Formula	Space group	Functional	Result	experiment
hydrochlorothiazide form I (C$_7$H$_8$ClN$_3$O$_4$S$_2$)	-	r2SCAN+rVV10	average Bader volume per C atom 10.2 Å3; average Bader volume per H atom 4.4 Å3; average Bader volume per O atom 18.1 Å3; average Bader volume per N atom 14.7 Å3; average Bader volume per S atom 5.6 Å3; average Bader volume per Cl atom 30.5 Å3	-
C$_{12}$H$_{11}$Br$_2$CuN$_3$	P2$_1$	r2SCAN+rVV10	Pugh's ratio B/G 2.65; longitudinal wave speed c$_L$ 2.88 km/s; S-wave velocity V$_S$ 1.44 km/s; Debye-averaged speed of sound 1.62 km/s; θ$_D$ 217 K; κ$_{ph}$,min 0.65 W m⁻¹ K⁻¹	-
YbCu$_2$Ge$_2$	I4/mmm	r²SCAN	ε′(633 nm) 0.43; imaginary permittivity ε″ at 633 nm 12	-
Tb$_2$CoGa$_8$	P4/mmm	r²SCAN	width of the hyperbolic frequency range 0.00 eV; avg. Im ε$_{inter}$ for λ from 800 to 2500 nm 37	-
NaTlIrF$_6$	P$\bar{3}$1c	HSE	computed E$_g$ (direct) 1.95 eV	-
Ba2Ag4Zn3Al	P-4m2	r²SCAN	(ρλ)_max (worst transport axis) 27.2 ×10⁻¹⁶ Ω m²	-
C$_6$H$_6$N$_9$Na$_3$O$_3$	P$\bar{6}$2c	HSE	computed band-gap energy 5.09 eV	-
RbSrBiBr$_6$	P$\bar{3}$1c	r2SCAN+rVV10	magnitude of the Sr quadrupole coupling constant 9.53 MHz; max. NQR freq. (Sr) 1.59 MHz; principal EFG component V$_{zz}$ at the Bi site -0.37 ×10²¹ V/m²; EFG asymmetry parameter η at the Bi site 0.00; magnitude of the Bi quadrupole coupling constant 3.76 MHz; max. NQR freq. (Bi) 0.627 MHz	-
RbMgH2F	P4/mmm	r²SCAN	minimum Mg–H interatomic distance 2.04 Å; minimum Mg–F interatomic distance 2.05 Å; minimum Rb–F interatomic distance 2.88 Å	-
Mg$_2$Ga$_2$Se$_5$	P$\bar{3}$m1	r2SCAN+rVV10	CBM effective mass 0.16 m_0	-
Re$_2$SeS$_3$	P$\bar{1}$	r2SCAN+rVV10	electron effective mass along an axis tilted 23 degrees from [01$\bar{1}$] 0.48 m_0; electron mass 6° off the a-axis 0.52 m_0; effective mass of electrons at an angle of 20° to the normal of the ab plane 5.3 m_0	-
CsHgBr	Fmmm	r2SCAN+rVV10	m$_h$* (∥ a) 0.23 m_0; effective hole mass parallel to b 0.33 m_0; hole eff. mass (c direction) 11 m_0	-
Fe$_2$NiPt$_3$	P4/mmm	r²SCAN	Fe spin moment magnitude (with SOC) 3.28 Bohr magnetons; Ni spin moment magnitude (with SOC) 0.94 Bohr magnetons; Pt spin moment magnitude (with SOC) 0.38 Bohr magnetons; net spin magnetic moment including spin–orbit interaction 8.29 μB per formula unit	-
CaLa14Sc	P4/mmm	r²SCAN	average Bader volume per Ca atom 19.9 Å3; average Bader volume per La atom 39.0 Å3; average Bader volume per Sc atom 34.7 Å3	-
C15 ZrFe2	Fd-3m	r²SCAN	ΔE$_f$ -0.20 eV/atom	formation enthalpy -75 kJ/mol (give or take 0.021, at 298 K, from a review of thermodynamic studies)
Sc$_7$Hf	Fm$\bar{3}$m	r²SCAN	lightness (L*) 76; color coordinate a* 3; b* 8; metric chroma C*$_{ab}$ 8	-